DFT-LDA gives Mo2SSe2Te (space group #156) a calculated band gap of 0.29 eV.

TPSS predicts that GeMg2O8Sn2 (space group #12) has a hole mass (harmonic mean over directions) of 6.685 m_e.

DFT (PBE) gives NiRbS3Tb (space group #63) a formation energy of -1.53 eV per atom.

revPBE predicts that bcc Cs has a density of states within about 0.2 eV of the Fermi level of 1.280 states/eV per atom and a mean Fermi velocity of 5.683 10⁵ m/s.

PBE+D3(BJ) gives Mo4SeTe7 (space group #6) (-0.5% uniaxial strain along [100]) a density of states within about 0.4 eV of the Fermi level of 0.363 states/eV per atom, an energy relative to the unstrained cell of 0.280 meV/atom and a uniaxial stress, positive in tension of -0.627 GPa.

DFT (PBEsol) gives CHfN2Nb2 (space group #156) (+1% biaxial strain in the (11-20) plane) a volume of 11.1 Å³ per atom.

DFT (PBEsol) predicts that alpha-CsFO2S (-2% biaxial strain in the (001) plane) has a longest distance from F to its first shell of neighbours of 1.752 Å and a strain normal to the (001) plane of 1.594 %.

SevenNet-l3i5 (machine-learned potential) predicts that NbMo2ReS8 (space group P3m1) (remark: doubtful: it includes the strain energy of another functional's geometry) has a formation energy of -0.74 eV per atom.

SevenNet-0 (machine-learned potential) predicts that NbO6Sr2Zr (space group #123) has a shear modulus (Hill average) of 71.48 GPa, a Young's modulus (Hill average) of 186.2 GPa, an elastic constant C11 of 301.9 GPa, an elastic constant C12 of 80.85 GPa, an elastic constant C13 of 85.93 GPa and an elastic constant C33 of 303.9 GPa.

DFT (PBEsol) predicts that bcc Fe (space group #229) has a density of states within about 0.2 eV of the Fermi level of 0.951 states/eV per atom, a mean Fermi velocity of 4.143 10⁵ m/s, a spin polarisation near the Fermi level of 44.93 %, a shear modulus (Hill average) of 102.7 GPa, a Young's modulus (Hill average) of 267.5 GPa and an elastic constant C11 of 328.6 GPa. In experiments on Fe (Im-3m), the shear modulus is 82 GPa (α, 293 K), the Young's modulus is 205 GPa (polycrystal, mean of compiled measurements) and the C11 is 237 GPa (α, single crystal).

SevenNet-0 (machine-learned potential) gives AuBiCl4 (space group #65) (remark: doubtful: it includes the strain energy of another functional's geometry) a formation energy of -0.70 eV per atom.

PBE+D3 gives AlO4Sb (space group #152) (+1.5% biaxial strain in the (0001) plane) a volume of 15.0 Å³ per atom.

r2SCAN meta-GGA gives CdCs2F6Ni (space group #123) a magnetic moment of 0.00 μB per atom.

DFT-LDA gives CuAu-ordered AlAs2Ga (+3% uniaxial strain along [100]) an electron effective mass of 0.14 electron masses.

DFT (PBEsol) gives CFKO3Sr (space group #187) (+1.5% uniaxial strain along [0001]) an electron effective mass of 0.61 electron masses.

MACE-MPA-0 (machine-learned potential) predicts that AgAl5 (space group C2/m) has a formation energy of 0.00 eV per atom.

DFT (PBE) gives VNbO4 (space group Cmmm) (-1% biaxial strain in the (010) plane) a density of states within about 0.2 eV of the Fermi level of 0.553 states/eV per atom, a spin polarisation near the Fermi level of 81.62 % and a largest spin moment on one atom of 1.448 μB.

rev-vdW-DF2 gives Ge3I8Sn (space group #156) (remark: doubtful) a hole mass (harmonic mean over directions) of 4.149 m_e.

DFT (PBEsol) gives Co8Fe3Pd (space group #10) (-2% biaxial strain in the (010) plane) (remark: doubtful) an energy relative to the unstrained cell of 7.579 meV/atom.

PBE+D3(BJ) predicts that BrF3 (space group Cmc21) (+1% biaxial strain in the (001) plane) (remark: doubtful) has a lattice constant a of 5.731 Å and a lattice constant b of 8.008 Å. Experiment gives BrF3 (Cmc21) a = 5.315, b = 7.305, c = 6.624 Å (diffraction, on the paper's own axes).

DFT (PBE) gives anti-CdI2-type Ti2O (space group P-3m1) (-1.5% biaxial strain in the (0001) plane) a lowest optical phonon at the zone centre (negative if imaginary) of 164.3 cm⁻¹.

DFT (PBEsol) predicts that SnCdS2 (space group P4/mmm) has a density of states within about 0.2 eV of the Fermi level of 0.189 states/eV per atom.

PET-OMat-S (machine-learned potential) gives FePd3B4 (space group Pm) a bulk modulus of 195 GPa.

DFT (PBE) gives Al6Cu2Mo2Ta (space group #8) (+1.6% biaxial strain in the (001) plane, other dimensions held) a mean distance to the nearest neighbour of 2.639 Å, a shortest distance from Mo to its first shell of neighbours of 2.632 Å and a longest distance from Mo to its first shell of neighbours of 3.003 Å.

MACE-MPA-0 (machine-learned potential) predicts that BaO6PbZr2 (space group #38) has a volume of 15.3 Å³ per atom.

DFT (PBE) predicts that AgCu7O4 (space group #12) has a calculated band gap of 0.45 eV.

DFT (PBEsol) predicts that β-N4Si3 (+0.75% biaxial strain in the (11-20) plane) (remark: without LO-TO splitting) has a highest zone-center phonon of 1028 cm⁻¹. In experiments on unstrained N4Si3 (P63/m), the highest zone-centre phonon is 1047 cm⁻¹ (Raman).

MACE-MPA-0 (machine-learned potential) gives Y2MnCoO6 (space group P-6m2) (remark: not the ground state) a shear modulus (Hill average) of 50.62 GPa, a Young's modulus (Hill average) of 136.0 GPa, an elastic constant C11 of 181.6 GPa, an elastic constant C12 of 114.7 GPa, an elastic constant C13 of 127.1 GPa and an elastic constant C33 of 213.1 GPa.

MACE-MPA-0+D3(BJ) (machine-learned potential) predicts that AgO6Ti2Y (space group #121) has a formation energy of -2.86 eV per atom.

LAK predicts that GeHfN8Si3Sn (space group #6) has an electron effective mass of 0.39 electron masses.

DFT (PBE) predicts that HfSi2Zr (space group #65) (on the lattice of HfTiSi2) has a mean distance to the nearest neighbour of 2.674 Å and a mean distance from the Zr site to its 12 nearest neighbours of 2.867 Å.

DFT (PBEsol) gives Cu2O6SiSn (space group #146) a volume of 10.1 Å³ per atom.